Q: What does DFT (PBEsol) give for intermetallic Zr₄CoAg (P4/mmm)?
A: The net moment is 0.09 μB per atom.

Task: estimate the HSE06 hybrid DFT result for Zn substituting for Ag in La6AgGa (C2/m) (1 in 4).
Answer: density of states within about 0.4 eV of the Fermi level 1.054 states/eV per atom

In experiments on ScNbO4 (P2/c), the optical gap is 4.8 eV (from a fit with excitons, not a Tauc plot, at room temperature, by diffuse reflectance, on a powder).
Task: estimate the N12-SX result for the scandium niobium oxide ScNbO₄ (Pnc2).
Answer: calculated widest gap near the Fermi level 5.079 eV and calculated gap between filled and empty levels 5.079 eV

Task: estimate the r2SCAN+D3(BJ) result for SbAt₃ (R-3).
Answer: bulk modulus 13 GPa

Q: What does RS-DDH give for Zr substituting for In (site 2 of 2) in monoclinic InVO4 (C2/m) (1 in 4)?
A: The calculated widest gap near the Fermi level is 3.059 eV, the calculated gap between filled and empty levels is 0.834 eV, the net spin moment of the cell is 1 μB and the largest spin moment on one atom is 0.416 μB.

Task: estimate the HSE06 hybrid DFT result for the yttrium vanadium nitride YVN₂ (P6₃/mmc).
Answer: calculated smallest direct gap 0.753 eV

Task: estimate the PBEsol+D3 result for the (001) surface of K4InBr5 (I4/m) (9.8 Å film).
Answer: electron affinity 1.98 eV

Task: estimate the SevenNet-l3i5 (machine-learned potential) result for ordered LaIn₀.₅Ga₀.₅O₃ (P2₁/c).
Answer: bulk modulus 150 GPa

Q: What does PET-MAD-S 1.6 (machine-learned potential) give for a (100)-oriented surface of K2NiF4-type Cs₂AgF₄ (I4/mmm) (11.1 Å film)?
A: The surface energy is 0.32 J/m².

Q: What does evGW0@r2SCAN give for Na on the Rb site (Na_Rb) in RbH₃O₂ (Cmc2₁) (1 in 6)?
A: The calculated widest gap near the Fermi level is 7.270 eV and the calculated gap between filled and empty levels is 7.270 eV.

Q: What does HSE06 hybrid DFT give for a (100)-oriented surface of Sr₂TeH₂ (I4/mmm) (12.3 Å film)?
A: The calculated band gap is 0.82 eV.

Task: estimate the HSE06 hybrid DFT result for C on the N site (C_N) in Th₂NBiO (I-4m2) (1 in 5).
Answer: calculated widest gap near the Fermi level 0.812 eV and calculated gap between filled and empty levels 0.000 eV

Measurements on undoped BN (P-6m2) find an optical gap of 6.04 eV (deep-UV cryogenic micro-photoluminescence of the exciton).
Task: estimate the HSE06 hybrid DFT result for Au substituting for B (site 1 of 2) in BN (P-6m2) (12.5% Au).
Answer: calculated widest gap near the Fermi level 1.757 eV and calculated gap between filled and empty levels 0.000 eV

Q: What does r2SCAN meta-GGA give for neutral antisite S on the Te sublattice (S_Te) in Hf₃S₅Te (P31m) (54-atom cell)?
A: The calculated widest gap near the Fermi level is 1.108 eV and the calculated gap between filled and empty levels is 1.108 eV.

Q: What does PBEsol+D3(BJ) give for a (001)-oriented surface of KSbF₆ (Fm-3m) (9.0 Å film)?
A: The electron affinity is 4.67 eV.

Task: estimate the r2SCAN+rVV10 result for a (100)-oriented surface of cesium silver selenide CsAg₃Se₂ (C2/m) (15.2 Å film).
Answer: surface energy 0.59 J/m²

Task: estimate the r2SCAN meta-GGA result for Sb on the Te site (Sb_Te) in a sheet of ordered Hf₀.₅Zr₀.₅STe (8.33% Sb).
Answer: height between the outermost atoms 3.844 Å, mean distance from the doped site to its 3 nearest neighbours 2.885 Å and change in area per atom -0.535 %

Task: estimate the OFR2 result for intermetallic TaV₃Mo₂Os₂ (Pn-3m) (remark: doubtful: it includes the strain energy of another functional's geometry).
Answer: energy of mixing from Ta2MoOs and V2MoOs in the Fm-3m structure 41.96 meV/atom

Task: estimate the DFT (PBEsol) result for a (010)-oriented surface of SnGe₂Te₆ (C2/c) (12.3 Å film).
Answer: surface energy 0.29 J/m²

Task: estimate the r2SCAN meta-GGA result for a neutral Rh vacancy in Cr2RhN (P-6m2) (36-atom cell).
Answer: mean outward shift of the defect site's first shell of neighbours -0.003 Å and largest shift of a host atom 0.042 Å

Task: estimate the DFT (PBEsol) result for a neutral N interstitial defect (Nᵢ) in intermetallic SrMgAlSn₂ (I-4m2) (45-atom cell).
Answer: density of states within about 0.4 eV of the Fermi level 0.374 states/eV per atom

Task: estimate the WC result for a (101)-oriented surface of intermetallic RhCo (P4/mmm) (10.5 Å film).
Answer: net moment 1.26 μB per atom

Q: What does r2SCAN+D3(BJ)-ATM give for a (110)-oriented surface of intermetallic Pd₅Ag₄Zn (P4/mmm) (6.0 Å film)?
A: The work function is 4.79 eV.

Task: estimate the DFT (PBEsol) result for Nb substituting for Os in double perovskite Ca2FeOsO6 (P21/c) (1 in 4) (remark: doubtful).
Answer: net spin moment of the cell 11 μB and largest spin moment on one atom 3.659 μB

Q: What does r2SCAN meta-GGA give for Mg substituting for Cu in CuHg2GaTe4 (I-4) (1 in 5)?
A: The lattice constant a is 6.377 Å, the lattice constant c is 12.51 Å, the mean distance from the doped site to its 4 nearest neighbours is 2.785 Å and the change in volume per atom is 2.218 %.

Q: What does r2SCAN+D4 give for a neutral P self-interstitial (Pᵢ) in indium aluminum phosphide In₅AlP₆ (C2) (36-atom cell)?
A: The net spin moment of the cell is 1 μB and the largest spin moment on one atom is 0.257 μB.

Task: estimate the vdW-DF result for a (110)-oriented surface of cubic HgF₂ (21.5 Å film).
Answer: calculated band gap 1.32 eV

Task: estimate the r2SCAN meta-GGA result for a neutral Cu-site vacancy (V_Cu) in yttrium copper silicide YCuSi (P4/nmm) (24-atom cell).
Answer: mean outward shift of the defect site's first shell of neighbours 0.012 Å and largest shift of a host atom 0.134 Å

Task: estimate the r2SCAN meta-GGA result for a neutral V-on-Ge antisite in Sc2V2Ge2N (I4/mmm) (35-atom cell, from the pure elements) (remark: doubtful).
Answer: defect formation energy 2.12 eV

Q: What does SevenNet-l3i5 (machine-learned potential) give for ZnCdGaNO₂ (P2₁)?
A: The volume is 13.5 Å³ per atom.

Q: What does DFT (PBEsol) give for intermetallic Zn₇Al (P-6m2)?
A: The density of states within about 0.4 eV of the Fermi level is 0.246 states/eV per atom.

Task: estimate the DFT (PBEsol) result for intermetallic ScTa₃Ru₄ (P4/mmm).
Answer: volume 15.5 Å³ per atom